formula & symmetry & case & theory & remark & result & measured \\
\hline
cadmium diarsenide & I4_122 & - & BLYP+D3(BJ)-ATM & - & volume per atom 25.1 Å³ per atom & - \\
SrAgAsO4 & Cmcm & - & MACE-MPA-0+D3(BJ) (machine-learned potential) & - & min. optical phonon freq. at Γ (imag. as negative) 30.45 cm⁻¹ & - \\
B2 CoGa & Pm-3m & +1% uniaxial strain along [001] & SG4 & - & volume per atom 11.5 Å³ per atom & unstrained CoGa (Pm-3m): volume = 11.98 Å³/atom (diffraction) \\
RbScC2S2O4 & P-1 & - & DFT-r2SCAN & - & m_e* 1.07 m_e & - \\
silver copper tantalum telluride Ag2CuTaTe4 & P-42m & at 3 GPa & r2SCANh & - & theoretical bandgap energy 1.73 eV & - \\
lutetium gallium aluminum nitride Lu3GaAlN5 & I4mm & on the lattice of Sc3GaAlN5 & DFT-PBEsol & - & N(E) within ~0.2 eV of E_F 0.014 states/eV per atom & - \\
Mg2Cd4TeSSe4 & C2/m & - & DFT-PBEsol & - & min. optical phonon freq. at Γ (imag. as negative) -39.82 cm⁻¹ & - \\
calcium mercury iodide CaHgI2 & R-3m & +4.5% biaxial strain in the (11-20) plane, other dimensions held & r2SCAN0 & - & theoretical minimum direct energy gap 5.330 eV & - \\
barium radium palladium oxide BaRaPd2O6 & P3m1 & - & DFT-r2SCAN & - & theoretical minimum direct energy gap 2.075 eV & - \\
GePtO4 & I41md & - & DFT-PBEsol & - & volume per atom 10.1 Å³ per atom & - \\
Ca2Au2AsBi & P3m1 & - & DFT-r2SCAN & - & min. optical phonon freq. at Γ (imag. as negative) 47.71 cm⁻¹ & - \\
W4S3Se5 & P3m1 & - & HISS & - & theoretical bandgap energy 1.01 eV & - \\
Ti2Ag5Au & Cmmm & - & DFT-PBEsol & - & N(E) within ~0.4 eV of E_F 0.852 states/eV per atom; degree of spin polarisation around E_F 12.20 %; arithmetic mean of the Voigt and Reuss shear moduli 48.11 GPa; Young's modulus (Voigt–Reuss–Hill average) 129.4 GPa; highest Γ-point phonon frequency of the simulation cell 220.8 cm⁻¹; maximum local spin moment 0.476 Bohr magnetons & - \\
chalcopyrite silver indium sulfide & I-42d & +1% uniaxial strain along [100] & DFT-HSE06 & - & min. optical phonon freq. at Γ (imag. as negative) 38.55 cm⁻¹ & - \\
TaMo7 intermetallic & P4/mmm & - & DFT-PBEsol & without LO-TO splitting & top zone-centre optical mode 266 cm⁻¹ & - \\
β-strontium cyanamide & - & +5.4% shear strain between [11-20] and [0001] & DFT-HSE06 & - & average nearest-neighbour interatomic distance 1.581 angstrom; shortest bond length from C to its first coordination sphere 1.228 angstrom; longest C–neighbour distance in the first coordination sphere 1.228 angstrom & - \\